Task: estimate the GGA-PBE result for ZrNi5 (P6/mmm).
Answer: enthalpy of formation -0.30 eV per atom
Experiment gives ZrNi5 (F-43m) a formation enthalpy of -209.9 kJ/mol (powder, calorimetry).

Q: What does r²SCAN+rVV10 give for La2HfSeS4 (Pmc21)?
A: The enthalpy of formation is -2.24 eV per atom.